First-principles data

## AuMgF5 [P-1]
r²SCAN results
remark: doubtful
hole conductivity effective mass (directional harmonic mean): 3.129 mₑ

## AgFe2SbTe4 [Aem2], -1.2% biaxial strain in the (001) plane
r²SCAN results
remark: doubtful: it relaxed to a cell whose proportions differ from the given one's by over 8%
maximum local spin moment: 3.276 μ_B
strain-induced change in total energy: 0.698 meV per atom
avg. in-plane stress (+ = tension): -0.357 GPa

## CoAlF6 [R-3]
PET-OMat-S (machine-learned potential) results
average volume per atom: 12 Å3/atom

## Li2Ba2AsBi [Pmma]
HSE06 results
computed bandgap energy: 1.1 eV

## LiInC [P63/mmc]
GW (G0W0@PBE) results
computed lowest direct bandgap: 0.626 eV

## Cu6CaGe2 [P4/mmm]
PET-OMAD-S (machine-learned potential) results
lowest optical phonon frequency at Γ (imaginary shown as negative): 31.86 cm^-1

## 2H-WSe2 [P63/mmc]
DD-RSH-CAM results
median of the energy distribution of optical transitions: 4.818 eV

## Fe2CrCSn [P4/mmm], +1% biaxial strain in the (001) plane
PBEsol results
net magnetization: 0.7 μB/atom

## rocksalt niobium carbide [Fm-3m], (110)-plane biaxial strain: -0.8%
MEAM (force field) results
average volume per atom: 12 Å3/atom
experimental value: unstrained NbC (Fm-3m): volume 11.16 Å³/atom (diffraction)

## Cs2N3I [P4/mbm]
PBEsol results
bulk modulus K: 15 GPa

## SrCs2F4 [I4/mmm]
HSE06 results
computed bandgap energy: 7.7 eV

## Ba3Ni [Cmmm]
HSE06 results
average volume per atom: 51 Å3/atom

## MoCo2CuAl4 [R-3m]
PBEsol results
computed bandgap energy: 0.0 eV

## Ni3HfSi4 [Pm], -4.5% equibiaxial strain in (010), other strain components zero
WC results
DOS near E_F (about ±0.2 eV): 0.385 states/eV per atom

## PbAlTi6 [P-6m2]
PET-OMAD-S (machine-learned potential) results
average volume per atom: 17 Å3/atom

## Ge2HfZrO6 [Pm]
MS1 results
average volume per atom: 14 Å3/atom

## Al2In3N2As3 [R3m], (0001)-plane biaxial strain: +2.4%
HSE06 results
computed bandgap energy: 0.0 eV

## barium zirconate [I4/mcm], shear strain of +6.75% between the [100] and [001] directions
PBEsol results
remark: doubtful
hole conductivity effective mass (directional harmonic mean): 3.190 mₑ

## W5AlTa4 [P4/mmm], (100)-plane biaxial strain: -2.4%
PBEsol results
average volume per atom: 16 Å3/atom

## Tb2Ba3O5Cl2 [I4/mmm], (110)-plane biaxial strain: +2.4%
HSE06 results
maximum local spin moment: 5.862 μ_B

## hexagonal zinc metatitanate, +3% equibiaxial strain in (0001), other strain components zero
HSE06 results
nearest-neighbor distance averaged over all atoms: 1.929 angstrom
d_min(O–first shell): 1.893 angstrom
maximum first-shell O–neighbour separation r_max: 2.324 angstrom

## Hf2NbAl [Cmcm], -2% uniaxial strain along [001]
MACE-MPA-0 (machine-learned potential) results
strain-induced change in total energy: 3.843 meV per atom
uniaxial stress σ (positive in tension): -3.247 GPa

## InPd7 [I4/mmm]
GFN1-xTB (tight binding) results
lowest optical phonon frequency at Γ (imaginary shown as negative): 75.91 cm^-1

## YbPd2Pt [P4/mmm], +1.6% biaxial strain in the (001) plane
SCAN+rVV10 results
DOS near E_F (about ±0.2 eV): 0.826 states/eV per atom
Fermi-surface average of v_F: 3.847 10⁵ m/s
strain-induced change in total energy: 4.302 meV per atom
avg. in-plane stress (+ = tension): 2.298 GPa

## CuAl2-type iron digermanide, uniaxial strain ε = +0.75% along [001]
PBEsol results
net magnetization: 0.4 μB/atom

## rocksalt zinc oxide, uniaxial strain ε = -1.5% along [111]
PET-MAD-S 1.6 (machine-learned potential) results
strain-induced change in total energy: 1.648 meV per atom
uniaxial stress σ (positive in tension): -3.608 GPa

## Li2SnI4 [P1], P1 order with 62% unlike pairs
PBEsol results
formation energy per atom: -1.1 eV/atom

## Mn2CaN3 [Cmcm]
PET-OMat-S (machine-learned potential) results
average volume per atom: 13 Å3/atom

## ZrGeSi4N8 [I-4]
HSE06 results
average volume per atom: 11 Å3/atom

## hafnium germanate [Pmmn]
PBEsol results
average electron effective mass: 0.27 mₑ

## Sn2Ba [P6/mmm]
r²SCAN results
average volume per atom: 36 Å3/atom
experimental value: Sn2Ba (P-3m1): volume 34.65 Å³/atom (293 K, diffraction)

## Fe4N3 [I4/mmm]
SevenNet-l3i5 (machine-learned potential) results
average volume per atom: 9 Å3/atom